formula; space group; system; observed; functional; computed smallest direct gap [eV]
MgC2; P42/mnm; +1.5% biaxial strain in the (110) plane; -; evGW@r2SCAN; 5.710
CsNa2P; Pmmn; -; -; SOGGA11-X; 2.321
SbAs5S3Se6; Cm; uniaxial strain ∥ [100]: +3%, transverse dimensions constant; -; r2SCAN+D3(BJ); 0.732
vacancy-ordered double perovskite Cs2PtCl6; -; -; optical gap 2.16 eV (powder); evGW0@r2SCAN; 5.038